| Formula | Space group | observed | Functional | Average volume per atom [A^3/atom] |
|---|---|---|---|---|
| cubic Al4Mn8Ti3Ta | Pm-3m | - | SevenNet-0 (machine-learned potential) | 13.3 |
| Fr2HgF2Cl2 | I4/mmm | - | DFT-HSE06 | 29.8 |
| cubic RhFe7Mn4Si4 | P-43m | - | DFT-PBEsol | 10.8 |
| cubic Pt | Fm-3m | volume 15.09 Å³/atom (diffraction) | DFT-r2SCAN | 15.3 |
| Cu2CdSiSe4 | Aem2 | - | PET-MAD-S 1.6 (machine-learned potential) | 22.9 |
| rhombohedral Ni3Cu2Ge2 | R-3m | - | MACE-MPA-0 (machine-learned potential) | 12.6 |
| trigonal CoMgK2H6 | P-3m1 | - | r2SCAN+rVV10 | 13.6 |
| SrO2 | I4/mmm | volume 13.76 Å³/atom (diffraction) | DFT-r2SCAN | 13.9 |
| HgCd2SSe2 | P1 | - | DFT (LDA) | 26.6 |
| triclinic SrAs2SeS3 | P1 | - | TM | 26.3 |
| cubic Ni5PdTe8 | F-43m | - | DFT-r2SCAN | 22.3 |
| half-Heusler PdZrGe | - | - | DFT-r2SCAN | 19.2 |